Formula, Symmetry, Case, Theory, Remark, Result, experiment
HoICl2, C2/m, -, r2SCAN+rVV10, 4f moments left out, magnetic moment per atom 0.00 μB per atom, -
Cu2Y3, P4/mbm, (210) slab, r2SCAN, -, WF 2.98 eV, -
BiSr4AsO, I4mm, -, r2SCAN+rVV10, -, E_form -1.81 eV/atom, -
Mg5In3, Fmmm, (001) surface, r2SCAN, -, surface formation energy 0.64 J m-2, -
Ti2LuN, Cmmm, -, r2SCAN, -, rigidity modulus 76 GPa; E 188 GPa, -
IrHfGe, Pnma, without spin polarization, r2SCAN, -, crystallographic density Dx 14.94 g cm⁻³; cohesive energy of the solid 6.68 eV/atom; DOS at the Fermi level 0.582 per eV per atom, -
SnSe3, P21/m, -, r2SCAN+rVV10, -, E_form -0.18 eV/atom, -
lithium hydride, Fm-3m, -, r2SCAN, -, rigidity modulus 44 GPa; E 95 GPa, "shear modulus 35.6 GPa (powder, ultrasonic pulse-echo), Young's modulus 77.6 GPa (polycrystal, 298 K, 7Li isotope, ultrasound)"
CuFeO5P, Pnma, -, r2SCAN, -, E_form -1.79 eV/atom, -
CaSbS2Br, C2/m, -, HSE06, -, computed band gap 2.28 eV, -
SmCoAsO, P4/nmm, -, HSE06, 4f levels left out, computed band gap 0.00 eV, -
AgBSe2, I-42d, -, DD-RSH-CAM with spin-orbit coupling, -, computed band gap 2.60 eV, -
Ge3Si, P-4m2, -, r2SCAN, -, V/N 22.0 A^3/atom, -
LiCl·H2O, Cmcm, -, derived from diffusion Monte Carlo on cohesion (with LDA's fixed nodes) and from the RPA on formation and cohesion (on r2SCAN's orbitals), -, RPA underestimation of the cohesive energy 0.21 eV/atom, -
Y3Cu9Al2, Immm, -, r2SCAN, -, K0 106 GPa, -
TiZrB4, P6/mmm, -, the RPA on formation and cohesion (on r2SCAN's orbitals), from hcp Zr and hcp Ti, RPA energy of formation ΔEf -1.04 eV/atom, -
Co2MnSn, F-43m, -, r2SCAN, -, E_form 0.09 eV/atom, "Co2MnSn (Fm-3m): formation enthalpy -62.41 kJ/mol (powder, 298 K, high-temperature direct synthesis calorimetry)"
SnGeO4, P2/c, -, r2SCAN, -, K0 228 GPa, -
tetragonal Cu3AsS4, -, -, r2SCAN, -, E_form -0.29 eV/atom, "Cu3AsS4 (phase not stated): formation enthalpy -172.2 kJ/mol (298 K, EMF)"
dimanganese trioxide, Pbca, -, r2SCAN+U, -, V/N 10.6 A^3/atom, volume 10.44 Å³/atom (diffraction)
Hf5Ge3, P63/mcm, -, r2SCAN, -, crystallographic density Dx 12.15 g cm⁻³; E_hull (compound itself excluded from the hull) 8 meV per atom; cohesive energy of the solid 6.17 eV/atom; DOS at the Fermi level 0.37 per eV per atom, -
Zr4SiC3, P63/mmc, -, r2SCAN, -, E_form -0.94 eV/atom, -
RaSbO2Br, Cmcm, (041) slab, r2SCAN+rVV10, -, surface formation energy 0.59 J m-2, -
Ca2AsI, R-3m, -, HSE06, -, computed minimum direct band gap 2.56 eV, -